DFT results

Compound; Space group; System; Functional; Remark; Result; lab value
TaNb2C3; Immm, No. 71; +2% (001) biaxial strain; PW91; -; "N(E) within ~0.2 eV of E_F 0.361 states/eV per atom; strain energy 17.25 meV atom⁻¹; average of the two in-plane principal stresses (tension taken as positive) 11.88 GPa"; -
WZrSe4; P3m1, No. 156; -; vdW-DF-cx; doubtful: it includes the strain energy of another functional's geometry; heat of formation -0.74 eV atom⁻¹; -
Ba2SnTiO6; Fm-3m; -; PBEsol; -; "lowest optical-branch frequency at the BZ center (negative for an imaginary mode) 120.3 cm-1; direction-averaged optical dielectric constant 5.313; n_avg (long-wavelength limit, mean over directions) 2.305; refractive index difference n_e − n_o 0.000"; -
ordered Ga0.6Al0.4Sb; R3m, No. 160; uniaxial strain ε = +1.5% along [11-20]; r2SCAN; -; calculated smallest direct gap 0.315 eV; Ga0.6Al0.4Sb (alloy, F-43m): band gap = 1.16 eV (300 K, cast ingot, p-type 8.6e17 to 2.8e18 cm-3, optical)
SnPb2S3; I4/mmm, No. 139; under uniaxial strain of +1.5% in the [001] direction, other dimensions fixed; PBE; -; "mean nearest-neighbor separation 2.969 Å; shortest S–neighbor distance in the first coordination shell 2.957 Å; largest S–ligand distance in the first coordination shell 3.114 Å"; -
α-GeTe; R3m; -; SCAN; -; average volume per atom 26.6 Å³ per atom; GeTe (Fm-3m): volume = 27.16 Å³/atom (diffraction)
cubic barium zirconate; -; +1% (111) biaxial strain; optB88-vdW; -; "strain energy 2.864 meV atom⁻¹; average of the two in-plane principal stresses (tension taken as positive) 2.983 GPa"; -
Cd2SiMoO7; Cm, No. 8; uniaxial strain ε = -3% along [010]; PBEsol; -; "unit cell dimension a 6.650 Å; b lattice parameter 8.873 Å; c 5.132 Å; ρ 5.124 g/cm^3; mean nearest-neighbor separation 1.795 Å; shortest Mo–neighbor distance in the first coordination shell 1.773 Å"; -
Ba2ZrHfO6; P4/mmm, No. 123; input structure in space group P4/mmm; LDA; -; calculated smallest direct gap 3.369 eV; -
YGa2; P6/mmm; -; WC; -; "N(E) within ~0.2 eV of E_F 0.412 states/eV per atom; ⟨v_F⟩ 6.445 10⁵ m/s"; -
Cr5Te8; P-3m1, No. 164; ε_biax = +2% in the (0001) plane, all other strains zero; PET-OMat-S (machine-learned potential); -; "strain energy 5.387 meV atom⁻¹; average of the two in-plane principal stresses (tension taken as positive) 1.657 GPa"; -
TaAgO3; Pm-3m, No. 221; -; MACE-MPA-0 (machine-learned potential); -; heat of formation 0.24 eV atom⁻¹; -
H2TeO3; P1, No. 1; under 10 GPa pressure; PBEsol; -; "largest H–ligand distance in the first coordination shell 1.025 Å; volume change -21.49 %"; -
Ge2SbAlTe5; P3m1; at 1 GPa; rev-vdW-DF2; -; "unit cell dimension a 4.158 Å; c 16.70 Å; ρ 6.190 g/cm^3; mean nearest-neighbor separation 2.896 Å; shortest Ge–neighbor distance in the first coordination shell 2.902 Å; volume change -2.348 %"; -
ordered GaAs0.2Sb0.8; I-4m2, No. 119; +1% (110) biaxial strain; PBE; -; strain along the (110) plane normal -0.859 %; -
ScGaB2N4; P-42m; -; PET-OMat-S (machine-learned potential); -; average volume per atom 9.2 Å³ per atom; -